First-principles data

Crystal; Space group; Case; Theory; Remark; Result; lab value
Nb6Fe6CuZn16; Fm-3m; -; DFT-PBE; -; maximum local spin moment 2.250 μB; -
CSi2N4; P21/m; -; DFT (LDA); -; min. optical phonon freq. at Γ (imag. as negative) 152.3 cm^-1; -
MnP-type nickel monosilicide; Pnma, #62; -; DFT (r2SCAN); -; min. optical phonon freq. at Γ (imag. as negative) 158.9 cm^-1; -
ScInN2; P3m1; -; DFT-PBE; -; average electron effective mass 0.54 m0; -
AgCu₂Br₃; Cmcm, #63; -; HSEsol; -; calculated Eg 2.22 eV; -
germanium monoxide; Cmce, #64; -; rev-vdW-DF2; -; heat of formation -1.16 eV/atom; GeO (phase not stated): formation enthalpy -261.9 kJ/mol (298.15 K, brown form)
MnVAs₂; P-3m1, #164; -; DFT-PBEsol; -; volume 14.9 Å3/atom; -
La₂LuAlO₆; C2/m, #12; +1.6% uniaxial strain along [001]; DFT (r2SCAN); -; "directionally averaged hole effective mass (harmonic mean) 1.346 m0; energy relative to the unstrained structure 2.597 meV/atom; tension-positive uniaxial stress 4.267 GPa"; -
Sr₂CrAlO₅; Ima2, #46; -; PBE+U; -; heat of formation -3.07 eV/atom; -
MgAg₆; I4/mmm, #139; +0.5% uniaxial strain along [100]; vdW-DF-cx; -; volume 17.3 Å3/atom; -
Na2BaMgPNO8; P3; -; rev-vdW-DF2; doubtful; directionally averaged hole effective mass (harmonic mean) 3.110 m0; -
sodium hydride; Fm-3m, #225; +2% biaxial strain in the (001) plane, other dimensions held; DFT-PBE; -; "nearest-neighbor distance averaged over all atoms 2.419 Å; minimum first-shell distance around Na 2.419 Å; longest Na bond length in the first coordination shell 2.467 Å"; -
magnesium aluminate; R3m, #160; -1% biaxial strain in the (0001) plane; DFT-PBE; without LO-TO splitting; ω_max(Γ) 766 cm^-1; unstrained MgAl2O4 (cubic spinel, Fd-3m): highest zone-centre phonon 768 cm⁻¹ (single crystal, confocal Raman)
Ge₃Ga₂Te₆; R3m, #160; +3% biaxial strain in the (0001) plane; DFT (LDA); -; density of states within about 0.4 eV of the Fermi energy 0.360 states/eV per atom; -
Nb2Se3S; -; sheet, +2.25% biaxial strain in its plane; DFT-PBE; -; work function φ 5.71 eV; -
Mg₃Sb₂P₄; P-43m, #215; +2.4% biaxial strain in the (001) plane; DFT-PBEsol; -; volume 25.8 Å3/atom; -